Computed values

HSE12 predicts that a neutral zinc-on-sulfur antisite defect (Zn$_{S}$) in tetragonal Zn$_{4}$SSe$_{2}$Te (I$\bar{4}$) (32-site supercell) (remark: doubtful: a hybrid seldom loses a moment, so this one has probably kept a false state from its start) has a calculated max. energy gap near E$_{F}$ of 1.622 eV, a calculated energy gap between occupied and unoccupied states of 0.000 eV, a total magnetic moment per cell of 0.000 μB and a max. atomic spin moment m$_{s}$ of 0.000 μB.
HSE predicts that Ag substituting for Al in CuAlTe2 (I-42d) (6.25% Ag) (remark: doubtful: the k-mesh, or the interpolation on it, may be too coarse) has a calculated max. energy gap near E$_{F}$ of 1.915 eV. In the lab, undoped CuAlTe2 (I-42d) shows a band gap of 2.06 eV.
DD-RSH-CAM predicts that molybdenum-site magnesium (Mg$_{Mo}$) in beta-MoZnO$_{4}$ (1 in every 4 substituted) (remark: doubtful) has a calculated max. energy gap near E$_{F}$ of 1.101 eV. Measurements on MoZnO4 (P2/c) find an optical gap of 3.17 eV (at an unstated temperature, by optical absorption, on a powder of microcrystals).
HSE predicts that monoclinic Al$_{2}$Ga$_{5}$InP$_{8}$ (Pm) has a calculated max. energy gap near E$_{F}$ of 2.157 eV and a calculated energy gap between occupied and unoccupied states of 2.157 eV.
HSE gives potassium-site barium (Ba$_{K}$) in orthorhombic K$_{2}$RbI$_{3}$ (Immm) (1 in every 10 substituted) a calculated max. energy gap near E$_{F}$ of 4.653 eV and a calculated energy gap between occupied and unoccupied states of 0.000 eV.
HSE predicts that magnesium-site manganese (Mn$_{Mg}$) in layered hexagonal MoMgN$_{2}$ (12.5% Mn-doped) has a calculated max. energy gap near E$_{F}$ of 1.161 eV, a calculated energy gap between occupied and unoccupied states of 1.161 eV, a total magnetic moment per cell of 5 μB and a max. atomic spin moment m$_{s}$ of 4.252 μB.
AM05 gives orthorhombic SnTiBa$_{2}$O$_{6}$ (Amm2) a calculated max. energy gap near E$_{F}$ of 1.978 eV and a calculated energy gap between occupied and unoccupied states of 1.978 eV.
r²SCAN gives a neutral native strontium interstitial (Sr$_{i}$) in rhombohedral V$_{2}$SrBa$_{2}$O$_{8}$ (R$\bar{3}$m) (26-site supercell) a calculated max. energy gap near E$_{F}$ of 3.537 eV and a calculated energy gap between occupied and unoccupied states of 0.000 eV.
HSE gives a neutral cadmium vacancy (V$_{Cd}$) (site 3 of 3) in monoclinic Cd$_{5}$S$_{3}$Se$_{2}$ (C2) (30-site supercell) (remark: doubtful: the moment doesn't fit the electron count, so bands are partly filled on this k-mesh) a calculated max. energy gap near E$_{F}$ of 1.509 eV, a calculated energy gap between occupied and unoccupied states of 0.000 eV, a total magnetic moment per cell of 1.751 μB and a max. atomic spin moment m$_{s}$ of 0.490 μB.
GGA-PBEsol gives chlorine-site iodine (I$_{Cl}$) (site 2 of 3) in monoclinic HfHg$_{3}$S$_{2}$Cl$_{6}$ (P2$_{1}$/c) (1 in every 24 substituted) a calculated max. energy gap near E$_{F}$ of 2.341 eV and a calculated energy gap between occupied and unoccupied states of 2.341 eV.
HSE predicts that manganese-site antimony (Sb$_{Mn}$) (site 2 of 2) in triclinic Bi$_{2}$MnS$_{4}$ (P$\bar{1}$) (1 in every 4 substituted) (remark: not the ground state; doubtful: the moment doesn't fit the electron count, so bands are partly filled on this k-mesh) has a calculated max. energy gap near E$_{F}$ of 1.405 eV, a calculated energy gap between occupied and unoccupied states of 0.000 eV, a total magnetic moment per cell of 15 μB and a max. atomic spin moment m$_{s}$ of 4.585 μB.
GGA-PBEsol gives monoclinic Pb$_{7}$S$_{2}$Se$_{2}$Te$_{3}$ (C2/m) a calculated max. energy gap near E$_{F}$ of 0.344 eV and a calculated energy gap between occupied and unoccupied states of 0.344 eV.